Q: What does PBEsol give for the magnesium cadmium zinc sulfide MgCd2ZnS4 (space group P-42m, No. 111)?
A: The Debye temperature from elastic constants is 268.4 K.

Task: estimate the PBEsol result for BAl4As4Sb (space group I-4m2, No. 119).
Answer: Debye temperature from elastic constants 371.7 K

Task: estimate the PBEsol result for the strontium zinc antimonide Sr2ZnSb2 (space group Cmc21, No. 36).
Answer: Debye temperature from elastic constants 209.5 K
Measurements on Sr2ZnSb2 (P63/mmc) find a Debye temperature of 227 K (polycrystal, from elastic constants, from room-temperature ultrasonic sound velocities).

Q: What does PBEsol give for intermetallic Zr4Ti2MoBi (space group Amm2, No. 38)?
A: The Debye temperature from elastic constants is 254.2 K.

Q: What does HSE06 give for the lanthanum ruthenium lead silicide LaRuPbSi (space group P21/m, No. 11)?
A: The Debye temperature from elastic constants is 292.9 K.

Q: What does PBEsol give for Ca2LaPt2PdGe3 (space group Amm2, No. 38) (cell parameters taken from Ca2LaPt2PdSn3)?
A: The Debye temperature from elastic constants is 178.4 K.

Q: What does PBEsol give for the sodium manganese fluoride Na2MnF6 (space group P-31m, No. 162)?
A: The Debye temperature from elastic constants is 391.1 K.

Task: estimate the r2SCAN result for the tin hafnium oxide Sn3HfO8 (space group C222, No. 21).
Answer: Debye temperature from elastic constants 391.7 K

Task: estimate the LDA result for the lithium cadmium gallium telluride LiCd2GaTe4 (space group I-4, No. 82).
Answer: Debye temperature from elastic constants 170.0 K

Task: estimate the SOGGA result for the rubidium potassium sodium phosphide RbKNaP (space group P63mc, No. 186).
Answer: Debye temperature from elastic constants 219.9 K

Q: What does PBEsol give for Ba2GeTe3 (space group P-3m1)?
A: The Debye temperature from elastic constants is 191.6 K.

Q: What does r2SCAN give for Zr2BAs (space group Cmcm, No. 63)?
A: The Debye temperature from elastic constants is 469.9 K.

Q: What does PBEsol give for the iridium bismuth telluride IrBiTe (space group Pmn21, No. 31)?
A: The Debye temperature from elastic constants is 254.0 K.

Task: estimate the r2SCAN result for Y4PbPTe2 (space group Imma, No. 74).
Answer: Debye temperature from elastic constants 281.3 K

Q: What does PBEsol give for intermetallic Ir2Tl5 (space group C2/c, No. 15)?
A: The Debye temperature from elastic constants is 141.2 K.

Task: estimate the PBEsol result for intermetallic TaAlRu (space group Pmma, No. 51).
Answer: Debye temperature from elastic constants 360.1 K